When InSbSe3 in R3m, No. 160 (P = 2 GPa) is calculated with r²SCAN, the theoretical bandgap is 0.00 eV. When InSbSe3 (Pnma) at ambient pressure is measured, the band gap is 0.92 eV (optical measurement).

We ran HSE06 on ordered BaAl2As0.5P1.5 in P21, No. 4 (-1.5% strain along the [100] axis, no transverse cell relaxation) and found that its theoretical bandgap is 1.56 eV.

When SrAg5 in P6/mmm is calculated with PBEsol, the theoretical bandgap is 0.00 eV.

When ordered Sn0.25Ge0.5Si0.25O2 in Imm2, No. 44 (+3% (100) biaxial strain) is calculated with HSE06+D3(BJ), the theoretical bandgap is 3.01 eV.

When CuAl7 in R-3m, No. 166 is calculated with PBEsol, the theoretical bandgap is 0.00 eV.

When Y2CdSe4 in P3m1, No. 156 is calculated with PBEsol, the theoretical bandgap is 0.41 eV.

We ran LDA on cubic SrZrO3 in Pm-3m, No. 221 and found that its theoretical bandgap is 3.09 eV.

When ordered Cd0.5Hg0.5Te in R3m, No. 160 is calculated with B3PW91, the theoretical bandgap is 0.53 eV.

We ran HSE06 on zinc blende CdTe and found that its theoretical bandgap is 1.35 eV. Experiment gives it a band gap of 1.43 eV (zincblende, 298 K).

When HfN in P63/mmc, No. 194 (ε_[0001] = +3.6%, uniaxial) is calculated with PBEsol, the theoretical bandgap is 0.00 eV. Experimentally, unstrained HfN (Fm-3m) has a band gap of 0 eV (a metal, no gap).

When B1 InN (lattice parameters set to ZrN values) is calculated with LDA, the theoretical bandgap is 0.28 eV. As measured, unstrained InN (phase not stated) has a band gap of 0.7 eV (typical value).

When EuGe2 in P6/mmm (+2% biaxial strain in the (0001) plane) is calculated with LDA, the theoretical bandgap is 0.00 eV.

When Ti2Te3 in P-31c, No. 163 (ε_[0001] = -1.6%, uniaxial) is calculated with r²SCAN, the theoretical bandgap is 0.00 eV.

When YSc2N3 in Immm, No. 71 is calculated with HSE06, the theoretical bandgap is 0.97 eV.

When ordered Hf0.5Zr0.5SiO4 in I-4m2, No. 119 (+3% (001) biaxial strain) is calculated with PBE0@PBE, the theoretical bandgap is 7.61 eV.

When Pb3HfTi2O9 in P-3m1, No. 164 is calculated with optB86b-vdW, the theoretical bandgap is 2.14 eV.

We ran PBEsol on Pb2CdFeO4 in Pmmm, No. 47 and found that its theoretical bandgap is 0.00 eV.

We ran HSE06@PBE on CdS in P63mc, No. 186 (lattice parameters set to CdSe values) and found that its theoretical bandgap is 1.75 eV. In the lab, unstrained CdS (P63mc) shows a band gap of 2.4 eV (bulk).

We ran RPBE on W2PdNi in Pmmm, No. 47 and found that its theoretical bandgap is 0.00 eV.

When Si4Ge3C in P-43m, No. 215 (-1.5% (001) biaxial strain) is calculated with GFN1-xTB (tight binding), the theoretical bandgap is 0.00 eV.

We ran PBEsol on In2GaYN4 in Pm, No. 6 (ε_[001] = +1%, uniaxial) and found that its theoretical bandgap is 0.65 eV.

When Cs2LiLaCl6 in P4/mmm, No. 123 (P4/mmm ordering, 33% unlike pairs) is calculated with PBE, the theoretical bandgap is 3.03 eV.

When MgZnO2 in Cm (Cm order) is calculated with HSE06, the theoretical bandgap is 3.55 eV. Measurements on Mg0.5Zn0.5O (alloy) find a band gap of 4.5 eV (film, metastable solid solution).

We ran PBEsol on CrGa4 in C2/m, No. 12 (-1% (001) biaxial strain) and found that its theoretical bandgap is 0.00 eV.